Simulation summary

Within r²SCAN, Ru₅Cu₂Al₇ (P4/mmm, #123) is found to have an E_f of -0.64 eV per atom.

Within GGA-PBE, Hf₄CN₃ (R-3m, #166) is found to have a mean atomic volume of 11.8 A^3/atom.

Within r²SCAN, Pt (Fm-3m) is found to have a bulk modulus K of 273 GPa. Experiment gives it a bulk modulus of 278.3 GPa (300 K).

A15 V3Si (Pm-3n) was studied in AM05, where its mean atomic volume equals 12.6 A^3/atom. Measurements on it find a volume of 13.30 Å³/atom (diffraction).

K₃TaO₈ (I-42m, #121) (+1.6% biaxial strain in the (001) plane, other dimensions held) was studied in GGA-PBEsol, where its strain energy per atom equals 1.873 meV per atom and its average in-plane stress (tensile positive) equals 1.577 GPa.

In₃AlN₄ (P3m1, #156) was studied in GGA-PBEsol, where its G_VRH equals 61.22 GPa, its Hill-averaged Young's modulus equals 161.4 GPa, its C11 equals 229.9 GPa, its C12 equals 107.2 GPa and its C13 equals 96.44 GPa.

Within rVV10, CsCl-type ZrCu is found to have a DOS within ~0.2 eV of EF of 1.431 states/eV per atom and an average Fermi velocity of 2.852 10⁵ m/s.

Within GGA-PBEsol, Zn₃SeTe₂ (I-4m2, #119) is found to have a calculated band gap of 1.03 eV.

Within GGA-PBEsol, LaYAl₂O₆ (R32, #155) (-2% biaxial strain in the (10-10) plane) (remark: doubtful: the cells may differ in a second way, such as a distortion that only some of them made, so their differences needn't come from the stated change) is found to have a mh* (harmonic average over directions) of 0.962 m0 and a strain energy per atom of 10.39 meV per atom.

W₃MoSi₈ (C2/m, #12) (-1.5% biaxial strain in the (010) plane) was studied in GGA-PBEsol, where its a-axis lattice constant equals 8.900 Å, its lattice constant b equals 9.101 Å, its unit-cell edge length c equals 4.450 Å, its D_calc equals 9.266 g/cc, its mean nearest-neighbour (NN) spacing equals 2.559 Å and its minimum first-shell distance around Si equals 2.552 Å.

Hg₂ZnTe₃ (C2, #5) (+1% uniaxial strain along [100]) was studied in r2SCAN+SOC, where its mean atomic volume equals 30.8 A^3/atom.

Sc₂In₃Al₂N₇ (R3m, #160) (+1.5% uniaxial strain along [0001], other dimensions held) was studied in r²SCAN, where its me* equals 0.56 m0.

Within LDA, Ti₂Pt₂AlP (R3m, #160) is found to have an E_f of -0.93 eV per atom.

Ti₂ZrMoC₄ (C2/m, #12) was studied in PET-OMat-S (machine-learned potential), where its mean atomic volume equals 10.9 A^3/atom.

WSSe (P-6m2) was studied in PET-OMat-S+D3(BJ) (machine-learned potential), where its mean atomic volume equals 18.7 A^3/atom.

BaScInSi₂ (Cmmm, #65) was studied in PET-OMat-S (machine-learned potential), where its frequency of the lowest Γ-point optical mode (negative values denote imaginary frequencies) equals 20.75 cm-1.

Within MACE-MPA-0 (machine-learned potential), ε-TiH₂ (I4/mmm, #139) (remark: doubtful: it relaxed to a cell whose proportions differ from the given one's by over 8%; without LO-TO splitting) is found to have a top zone-centre optical mode of 1270 cm-1.

W₃S₅Se (Cm, #8) (+3% biaxial strain in the (001) plane) was studied in PBE+D3(BJ), where its longest S–neighbour distance in the first coordination sphere equals 2.434 Å and its out-of-plane strain normal to (001) equals -1.529 %.

InAlPAs (Pmm2, #25) was studied in GW (G0W0@LDA), where its calculated direct band gap equals 1.222 eV.

K2AgSbCl6 (Fm-3m) was studied in RPBE, where its mean atomic volume equals 32.9 A^3/atom.

Within HSE06@PBE, defect chalcopyrite HgIn₂Te₄ (I-4, #82) is found to have a calculated direct band gap of 1.165 eV. In experiments on it, the band gap is 0.86 eV (defect chalcopyrite, 298 K, structure assignment uncertain).

AgWO₃ (Pm-3m, #221) was studied in PBE+U, where its mean atomic volume equals 12.2 A^3/atom.

BaSrHf2O6 (Fm-3m) was studied in LDA (remark: doubtful), where its mh* (harmonic average over directions) equals 1.190 m0.

CuRh₂O₄ (Fd-3m, #227) (-0.5% biaxial strain in the (001) plane) was studied in MACE-MPA-0 (machine-learned potential), where its strain energy per atom equals 0.143 meV per atom and its average in-plane stress (tensile positive) equals -0.387 GPa.

Within LAK, BaCuRuAs₂ (I-4m2, #119) is found to have a DOS within ~0.2 eV of EF of 0.663 states/eV per atom.

Within PBE+D3(BJ), Ga₂TeS (P-6m2, #187) (-1.5% biaxial strain in the (0001) plane) is found to have a strain energy per atom of 4.048 meV per atom and an average in-plane stress (tensile positive) of -1.617 GPa.

α-SnO (P4/nmm) (+1% biaxial strain in the (001) plane) was studied in r2SCAN+rVV10, where its frequency of the lowest Γ-point optical mode (negative values denote imaginary frequencies) equals 114.0 cm-1.

Within GLLB-SC, NaLiNb2O6 (R3) (-2.4% uniaxial strain along [0001], other dimensions held) is found to have a me* of 1.73 m0.

SbB5N6 (P3m1) was studied in SevenNet-l3i5 (machine-learned potential), where its mean atomic volume equals 7.4 A^3/atom.

CSi₃ (P-4m2, #115) was studied in GGA-PBEsol (remark: without LO-TO splitting), where its top zone-centre optical mode equals 625 cm-1.

Within r²SCAN, Pb₂HgSn₂Te₅ (P4mm, #99) is found to have a D_calc of 7.793 g/cc, a mean nearest-neighbour (NN) spacing of 3.099 Å, an a-axis lattice constant of 4.448 Å, a unit-cell edge length c of 16.05 Å and a Hg-site bond length averaged over the 6 nearest neighbours of 3.114 Å.

L10 FePt (+0.8% biaxial strain in the (001) plane) was studied in LDA, where its DOS within ~0.2 eV of EF equals 0.725 states/eV per atom, its average Fermi velocity equals 4.538 10⁵ m/s, its electron spin polarization in an energy window around EF equals -38.63 % and its maximum local spin moment equals 2.865 μB. As measured, FePt (P4/mmm) has an ordered moment of 2.8 μB (for Fe, by neutron diffraction, on a bulk sample).